Simulation summary

PBE gives delta-VN an average DOS within approximately ±0.2 eV of the Fermi level of 0.882 states/eV per atom, a Hill-averaged shear modulus G_H of 156.7 GPa, an E_Hill of 403.3 GPa, an elastic stiffness coefficient c11 of 620.2 GPa, an elastic stiffness coefficient c12 of 162.6 GPa and an elastic stiffness coefficient c44 of 121.1 GPa. In the lab, it shows a shear modulus of 142 GPa (NaCl type) and a Young's modulus of 357 GPa (NaCl type). In the lab, VN (Fm-3m) shows a C11 of 533 GPa (film, line-focus acoustic microscopy), a C12 of 135 GPa (film, line-focus acoustic microscopy) and a C44 of 133 GPa (film, line-focus acoustic microscopy).

LDA gives S2 Te2 W1 Zr1 (space group P-6m2, no. 187) an average DOS within approximately ±0.2 eV of the Fermi level of 0.513 states/eV per atom.

PBEsol gives Ag1 Al1 Cu1 Pt1 (space group Pmmm, no. 47) (under uniaxial strain of +0.5% in the [010] direction) an average DOS within approximately ±0.2 eV of the Fermi level of 0.371 states/eV per atom, an average v_F of 7.073 10⁵ m/s, a strain-induced change in total energy of 0.028 meV atom⁻¹ and a σ (uniaxial, tension positive) of 0.315 GPa.

r²SCAN gives Na3 Sb1 (space group Pmm2, no. 25) (under uniaxial strain of +0.8% in the [010] direction) (remark: doubtful) an average DOS within approximately ±0.2 eV of the Fermi level of 0.215 states/eV per atom and an average v_F of 7.019 10⁵ m/s.

PBEsol predicts that Ba2TiTaO6 (space group P4/mmm) has an average DOS within approximately ±0.2 eV of the Fermi level of 0.221 states/eV per atom.

LDA predicts that an ultrathin sheet of Pt1 S6 Ta1 V1 has an average DOS within approximately ±0.2 eV of the Fermi level of 0.576 states/eV per atom, a spin polarization near E_F of 87.07 % and a max. atomic spin moment m_s of 1.278 Bohr magnetons.

PBE gives Ba1 Cd2 Mg1 O4 (space group P4/mmm, no. 123) an average DOS within approximately ±0.2 eV of the Fermi level of 0.095 states/eV per atom.

r²SCAN gives α-MoB2 (space group P6/mmm, no. 191) (-3% equibiaxial strain in (0001)) an average DOS within approximately ±0.2 eV of the Fermi level of 0.485 states/eV per atom, an average v_F of 6.610 10⁵ m/s, a strain-induced change in total energy of 29.12 meV atom⁻¹ and a half-trace of the in-plane stress tensor (compression negative) of -19.46 GPa.

WC predicts that Hf1 Nb1 O4 (space group P-4m2, no. 115) (-4.5% uniaxial deformation along [100], cell otherwise fixed) has an average DOS within approximately ±0.2 eV of the Fermi level of 0.685 states/eV per atom.

PBE predicts that B1 SiC has an average DOS within approximately ±0.2 eV of the Fermi level of 0.139 states/eV per atom.

revPBE gives Co3 Ni1 Si4 (space group R3, no. 146) (-3% equibiaxial strain in (0001)) an average DOS within approximately ±0.2 eV of the Fermi level of 0.404 states/eV per atom.

r²SCAN predicts that Cd3Cu3P4 (space group P-42m) has an average DOS within approximately ±0.2 eV of the Fermi level of 0.509 states/eV per atom.

PW91 predicts that Mo3 Ta1 (space group P4/mmm, no. 123) (constrained to the WMo3 lattice) has an average DOS within approximately ±0.2 eV of the Fermi level of 0.490 states/eV per atom.

PBEsol gives C4 Co1 Sc3 (space group Immm, no. 71) (under uniaxial strain of -1% in the [100] direction) an average DOS within approximately ±0.2 eV of the Fermi level of 0.385 states/eV per atom, a strain-induced change in total energy of 0.943 meV atom⁻¹ and a σ (uniaxial, tension positive) of -2.582 GPa.

PBE predicts that delta′-NbN has an average DOS within approximately ±0.2 eV of the Fermi level of 0.205 states/eV per atom and an average v_F of 4.499 10⁵ m/s.

LDA+SOC gives Ta1 Te4 W1 (space group P-6m2, no. 187) an average DOS within approximately ±0.2 eV of the Fermi level of 0.508 states/eV per atom.

WC gives Fe1 Ru2 V1 (space group Fm-3m, no. 225) an average DOS within approximately ±0.2 eV of the Fermi level of 0.979 states/eV per atom, an average v_F of 3.078 10⁵ m/s, a spin polarization near E_F of -8.22 % and a max. atomic spin moment m_s of 2.892 Bohr magnetons.

LAK gives Ag1 Au4 La2 Sn1 (space group R-3m, no. 166) an average DOS within approximately ±0.2 eV of the Fermi level of 0.354 states/eV per atom.

PBEsol gives InB2P3 (space group P3m1) an average DOS within approximately ±0.2 eV of the Fermi level of 0.230 states/eV per atom.

PW91 gives Nb1 P1 (space group F-43m, no. 216) an average DOS within approximately ±0.2 eV of the Fermi level of 1.012 states/eV per atom and an average v_F of 3.122 10⁵ m/s.

PBE gives Ag1 Ga1 Se1 Te1 (space group P3m1, no. 156) (under uniaxial strain of -0.8% in the [0001] direction) an average DOS within approximately ±0.2 eV of the Fermi level of 0.361 states/eV per atom and an average v_F of 6.318 10⁵ m/s.

BLYP gives ordered HgS0.5Se0.5 (space group Amm2, no. 38) an average DOS within approximately ±0.2 eV of the Fermi level of 0.336 states/eV per atom and an average v_F of 5.055 10⁵ m/s.

BLYP predicts that As2 Na1 Sn2 (space group R-3m, no. 166) (+1% biaxial strain parallel to (0001), zero out-of-plane strain) has an average DOS within approximately ±0.2 eV of the Fermi level of 0.382 states/eV per atom, a strain-induced change in total energy of 1.425 meV atom⁻¹ and a half-trace of the in-plane stress tensor (compression negative) of 0.765 GPa.

PW91 gives Ba1 Cu1 O2 (space group Cmcm, no. 63) an average DOS within approximately ±0.2 eV of the Fermi level of 0.172 states/eV per atom.

r²SCAN predicts that ordered Hf0.5Ti0.5N (space group P-6m2, no. 187) (+2.25% shear, axes [11-20] and [1-100]) has an average DOS within approximately ±0.2 eV of the Fermi level of 0.277 states/eV per atom, a strain-induced change in total energy of 3.169 meV atom⁻¹ and a shear stress σ_s of 4.327 GPa.

PBE predicts that Al1 Cu1 Ni1 (space group I-4m2, no. 119) has an average DOS within approximately ±0.2 eV of the Fermi level of 0.554 states/eV per atom and an average v_F of 6.956 10⁵ m/s.

RPBE gives Ir3 Ni2 Ru1 (space group P3m1, no. 156) an average DOS within approximately ±0.2 eV of the Fermi level of 1.411 states/eV per atom.

PBEsol predicts that Ge1 Si1 Ta1 Ti1 (space group Pmmm, no. 47) (-2% equibiaxial strain in (001)) has an average DOS within approximately ±0.2 eV of the Fermi level of 0.479 states/eV per atom, a strain-induced change in total energy of 8.005 meV atom⁻¹ and a half-trace of the in-plane stress tensor (compression negative) of -3.871 GPa.

LDA gives Al1 Co1 Nb2 S2 (space group Pm, no. 6) (under uniaxial strain of -1% in the [100] direction) an average DOS within approximately ±0.2 eV of the Fermi level of 0.382 states/eV per atom.

optB86b-vdW gives Al1 W1 (space group Cmme, no. 67) an average DOS within approximately ±0.2 eV of the Fermi level of 0.592 states/eV per atom and an average v_F of 4.760 10⁵ m/s.

r2SCAN+SOC gives Cu3 Ti2 V1 (space group P3m1, no. 156) (constrained to the Ti2TaCu3 lattice) an average DOS within approximately ±0.2 eV of the Fermi level of 1.034 states/eV per atom.

PBE predicts that Sr2HfRuO6 (space group P4/mmm) has an average DOS within approximately ±0.2 eV of the Fermi level of 0.480 states/eV per atom.